pyrochlore Y2Hf2O7 (Fd-3m), window: 120 400 / HSE06 / wavenumber of the most intense Raman band in the 120–400 cm⁻¹ region at the HSE06 level 308 cm^-1 / absolute Raman efficiency of the dominant line in the 120 to 400 cm⁻¹ window at the HSE06 level 132.9 10⁻⁹ per cm and steradian / total Raman dS/dΩ (HSE06, non-LO modes, 120–400 cm⁻¹) 159.9 10⁻⁹ per cm and steradian / Raman area ratio A_peak/A_total (strongest peak within 120–400 cm⁻¹ over full spectrum, HSE06) 59 % / highest Γ-point phonon frequency without LO–TO splitting (HSE06) 806 cm^-1
Cu3TaTe2Se2 (Cmm2) / HSE06 / theoretical E_g 1.8 eV
(101)-oriented orthorhombic Fe3B surface / r²SCAN / γ_surf 2.7 J/m²
RbNbO(P2O7) (P2_1/c) / G0W0 with spin-orbit coupling / theoretical E_g 6.5 eV
Zn2Ni3O8 (C2/m) / r²SCAN+U / κ_L along a at room temperature (BTE, r2SCAN+U) 13.29 W m-1 K-1 / lattice thermal conductivity along the b axis at room temperature (BTE, r2SCAN+U) 17.44 W m-1 K-1 / c-axis lattice thermal conductivity at room temperature from the Boltzmann transport equation with r2SCAN+U 22.23 W m-1 K-1 / phonon thermal conductivity κ_ph in the direction where it is highest, from the Boltzmann equation with r2SCAN+U at room temperature 22.23 W m-1 K-1 / phonon mean free path at 50% cumulative lattice thermal conductivity at room temperature (BTE, r2SCAN+U) 94.6 nm / directionally averaged isotopically pure lattice thermal conductivity κ_lat at room temperature from the Boltzmann transport equation with r²SCAN+U 17.85 W m-1 K-1
InAlO2 (R-3m) / r²SCAN+rVV10 / shear modulus 103 GPa / Young's modulus E 258 GPa
α-Al2O3 / r²SCAN / r2SCAN-BTE κ_l ∥ a at room temperature 34.64 W m-1 K-1 / lattice thermal conductivity along the b axis at room temperature (BTE, r2SCAN) 34.64 W m-1 K-1 / κ_L,c(300 K) from DFT (r2SCAN) + phonon BTE 38.14 W m-1 K-1 / phonon MFP at 50% of cumulative κ_L at room temperature from the Boltzmann transport equation with r2SCAN 49.9 nm / κ_L (avg., isotopically pure, 300 K, r2SCAN-BTE) 35.86 W m-1 K-1 / τ_4ph⁻¹/τ_tot⁻¹ for heat-carrying modes (r2SCAN-BTE, T = 300 K) 3.2 % [observed: thermal conductivity 31.2 W/(m K) (corundum, in the basal plane, 298 K), thermal conductivity 0.42 W/(cm K) (sapphire, single crystal, along c)]
Ti3Mn2Cd (P4/mmm) / r²SCAN / density 6.76 g/cc / signed distance to the hull of all other phases (positive above) 13 meV atom⁻¹ / cohesive energy (E_coh) 3.69 eV per atom / electronic density of states at the Fermi level N(E_F) 0.47 per eV per atom
AgSbTe2 (P4/mmm) / Meep, on r²SCAN+rVV10 / wire-grid extinction ratio (ER) at λ = 248 nm 15.4 dB / wire grid polarizer transmission (248 nm) 40 %
zircon-type TaBO4 / r²SCAN / ΔE_f -2.9 eV per atom
CuAl2-type Ta2Ni / r²SCAN / minimum over directions of the r2SCAN phonon-limited resistivity ρ at room temperature 30.18 micro-ohm cm / ratio of the largest to the smallest principal resistivity calculated with r2SCAN 1.57 / phonon-limited resistivity at 77 K from the Ziman formula (r2SCAN) 6.85 micro-ohm cm / phonon-limited (1/ρ)(dρ/dT) at room temperature from r2SCAN 0.357 % per K / Drude mean free time of electrons at room temperature from the r2SCAN functional 7.7 fs / plasma energy ħω_p (r2SCAN) 3.99 eV
Zr4N5 (C2/m) / r²SCAN, harmonic / lowest Γ-point optical phonon frequency (r2SCAN, negative if imaginary) 126 cm^-1 / highest Γ-point phonon frequency without LO-TO splitting (r2SCAN) 716 cm^-1 / lowest r2SCAN vibrational frequency among modes that double the unit cell (negative for an imaginary mode) 79 cm^-1 / r2SCAN most negative phonon frequency (0 if no imaginary modes) 0 cm^-1 / maximum phonon frequency (r2SCAN) 720 cm^-1 / centre of gravity of the r²SCAN vibrational density of states 357 cm^-1
Y4SiTe3 (Cmmm) / r²SCAN / hyperbolic bandwidth 0.00 eV / CIELAB chroma 7 / lightness L* 63 / a* value -2 / yellowness (b*) 6 / plasma energy (minimum over polarisation directions) 3.22 eV
Li3CuS2 (Ibam) / rev-vdW-DF2 / ΔE_f -1.1 eV per atom
Cu2GaBS4 (I-4) / a thermal average over PBEsol's bands (fitted to HSE06's) / HSE06 conductivity effective mass of electrons 0.510 mₑ
Y2IrO6 (P2_1/c) / r²SCAN / ΔE_f -2.5 eV per atom
Nb3BeC (Cmcm) / r²SCAN with the coupling to phonons / Sommerfeld coefficient γ (r2SCAN, SOC-corrected where applicable) 7.24 mJ/(mol K²)
Pb2Lu2O7 (Fd-3m) / DD-RSH-CAM with spin-orbit coupling / theoretical E_g 2.9 eV
InAsSe (Pnma) / r²SCAN+rVV10 / average volume per atom 29 Å³ per atom
Ba3InN (Amm2) / r²SCAN / average volume per atom 36 Å³ per atom
Ti2NbSn (Fm-3m), wavelength: 633, thickness: 10 / PBEsol / plasma energy (minimum over polarisation directions) 3.77 eV / middle principal plasma frequency normalised by the highest 1 / optical reflectivity at a wavelength of 633 nm 59 % / plasmonic figure of merit −ε′/ε″ at 633 nm 0.00 / lightness L* 80 / a* value 0.00
K2AlF5 (P4/mmm) / HSE06 / theoretical direct gap E_g^dir 8.70 eV
(0001)-oriented Sc5MgGa3 surface (P6_3/mcm) / r²SCAN / work function Φ 3.0 eV
Sc3AlB4 (Pmmm) / r²SCAN / density 3.50 g/cc / signed distance to the hull of all other phases (positive above) 36 meV atom⁻¹ / cohesive energy (E_coh) 5.80 eV per atom / electronic density of states at the Fermi level N(E_F) 0.26 per eV per atom
Pt3Si (C2/m) / r²SCAN / density 17.10 g/cc / signed distance to the hull of all other phases (positive above) 72 meV atom⁻¹ / cohesive energy (E_coh) 5.96 eV per atom / electronic density of states at the Fermi level N(E_F) 0.16 per eV per atom [observed: density 17.56 g/cm³ (α, low-temperature, GePt3 type)]
Sc2GeO5 (Amm2) / r²SCAN, for one domain at 0 K / magnitude of the longitudinal piezoelectric coefficient d_33 along c 0.8 pC/N
Ti5NbMn4 (P4/mmm) / r²SCAN / average interband ε_2 from 800 to 2500 nm 39.8 / ⟨σ_abs⟩/V over the 700–1350 nm band for a small sphere in H₂O 5.2 μm² per μm³ / ⟨σ_abs⟩/V over the 400–700 nm band for a small sphere in H₂O 11.0 μm² per μm³
LiSr4In3 (R-3m) / r²SCAN+rVV10 / bulk modulus K 27 GPa
Na2PdC2 (P-3m1) / HSE06 / theoretical direct gap E_g^dir 1.77 eV / density 3.22 g/cc [observed: smallest direct gap 2.09 eV (powder, diffuse reflectance)]
defect chalcopyrite HgIn2Te4 (I-4) / r²SCAN+rVV10 / largest principal value of the r2SCAN BTE lattice thermal conductivity tensor at room temperature 1.54 W m-1 K-1
ZnBeTe2 (I-42d) / r²SCANh, of the electrons alone, at long wavelengths / birefringence 0.025 / RI 2.660
AgCuAl2S4 (I-42m) / HSE06 / theoretical direct gap E_g^dir 2.62 eV